Calculated properties

When AlB2-type ScB2 [P6/mmm] is calculated with PET-MAD-S 1.6 (machine-learned potential), the volume is 10 Å³/atom. In experiments on it, the volume is 10.08 Å³/atom (diffraction).
When CaF3K fluoroperovskite [#221] is calculated with PET-MAD-S 1.6 (machine-learned potential), the volume is 17 Å³/atom.
We ran GFN1-xTB (tight binding) on InP (ε_biax = +0.75% in the (001) plane) and found that its volume is 27 Å³/atom. In experiments on unstrained InP (F-43m), the volume is 25.41 Å³/atom (diffraction).
When hexagonal MgO2Zn [#187] (ε_biax = +2% in the (0001) plane) is calculated with PET-MAD-S 1.6 (machine-learned potential), the volume is 11 Å³/atom.
We ran PET-OMAD-S (machine-learned potential) on infinite-layer CaCuO2 (external pressure of 10 GPa) and found that its volume is 11 Å³/atom.
We ran DFT-PBE on B2 ClCs and found that its volume is 35 Å³/atom. Experimentally, it has a volume of 34.84 Å³/atom (diffraction).
We ran DFT-PBEsol on hexagonal Hf3N4Ti [#187] and found that its volume is 11 Å³/atom.
We ran MS2 on Ge (external pressure of 1.5 GPa) and found that its volume is 22 Å³/atom. When Ge (Fd-3m) at ambient pressure is measured, the volume is 22.63 Å³/atom (diffraction).
We ran DFT-r2SCAN on rosiaite-type O6PbSb2 and found that its volume is 15 Å³/atom. Experiment gives O6PbSb2 (P-31m) a volume of 14.49 Å³/atom (diffraction).
When B2 ZrRu [Pm-3m] (+3% biaxial strain in the (001) plane) is calculated with DFT-PBE, the volume is 18 Å³/atom. When unstrained ZrRu (Pm-3m) is measured, the volume is 17.16 Å³/atom (diffraction).
We ran spline MEAM (force field) on Mo [Im-3m] (+2% uniaxial strain along [111]) and found that its volume is 16 Å³/atom. In experiments on unstrained Mo (Im-3m), the volume is 15.57 Å³/atom (diffraction).
When hexagonal AuGeLu [#186] (ε_biax = +1.5% in the (0001) plane) is calculated with PET-OMAD-S (machine-learned potential), the volume is 20 Å³/atom. Experiment gives unstrained AuGeLu (P63mc) a volume of 19.68 Å³/atom (diffraction).
We ran DFT (LDA) on trigonal CuGa [#156] and found that its volume is 13 Å³/atom.
We ran DFT-PBEsol on wurtzite GeC [P63mc] (at 3 GPa) and found that its volume is 12 Å³/atom.
When rhombohedral Bi [R-3m] is calculated with DFT-PBE, the volume is 37 Å³/atom. When it is measured, the volume is 35.38 Å³/atom (diffraction).
When CaMg2Sb2 [P-3m1] (at 3 GPa) is calculated with DFT (LDA), the volume is 26 Å³/atom. Experiment gives CaMg2Sb2 (P-3m1) at ambient pressure a volume of 28.51 Å³/atom (diffraction).
When HfNiGe [F-43m] (-3.6% biaxial strain in the (001) plane) is calculated with DFT-PBE, the volume is 16 Å³/atom.
When NiAgAl [I4mm] is calculated with BLYP, the volume is 15 Å³/atom.
When wurtzite HgTe is calculated with DFT (LDA), the volume is 34 Å³/atom. Experimentally, HgTe (F-43m) has a volume of 33.70 Å³/atom (diffraction).
When tetragonal As2Cd [#98] (ε_biax = -2.4% in the (001) plane) is calculated with PBE+D3, the volume is 25 Å³/atom.
We ran DFT-PBEsol on rhombohedral Al2AsP [#166] and found that its volume is 17 Å³/atom.
We ran TPSS on cubic AlBTi3 [#221] and found that its volume is 15 Å³/atom.
We ran DFT (LDA) on hexagonal HfN4Zr3 [#187] and found that its volume is 11 Å³/atom.
When rutile-type O2Rh is calculated with DFT (LDA), the volume is 10 Å³/atom.
We ran DFT-r2SCAN on cubic Cu2TaW [#225] and found that its volume is 14 Å³/atom.
We ran DFT-r2SCAN on Li2CuPb [F-43m] and found that its volume is 16 Å³/atom.
When chalcopyrite GaLiTe2 [#122] (external pressure of 2 GPa) is calculated with DFT (LDA), the volume is 27 Å³/atom.
When hexagonal Li3P is calculated with PBE+D3, the volume is 14 Å³/atom. Experimentally, Li3P (P63/mmc) has a volume of 14.63 Å³/atom (167 K, diffraction).
We ran DFT-PBE on tetragonal Al2InP2Sb [#119] and found that its volume is 26 Å³/atom.
We ran revPBE on tetragonal Al2NiRh [#123] and found that its volume is 13 Å³/atom.
When zircon-type O4PSc [#141] is calculated with PET-OMAD-S (machine-learned potential), the volume is 10 Å³/atom. Experiment gives it a volume of 10.50 Å³/atom (diffraction).
We ran DFT-PBEsol on LiCu2Al [Fm-3m] and found that its volume is 12 Å³/atom.